CsCdF₃ (Pm-3m, No. 221) by LAK => volume 18.3 A^3/atom
IrCo (R-3m, No. 166), biaxial ε_∥ = -1.6%, (0001) plane by DFT (PBEsol) => volume 12.1 A^3/atom
kyanite (Al₂SiO₅), uniaxial strain ∥ [001]: +1% by DFT (PBE) => volume 9.5 A^3/atom [observed: unstrained Al2SiO5 (P-1): volume = 9.14 Å³/atom (diffraction)]
NbW3Se5Te3 (Cm), +1% biaxial strain in the (100) plane by rev-vdW-DF2 => volume 23.7 A^3/atom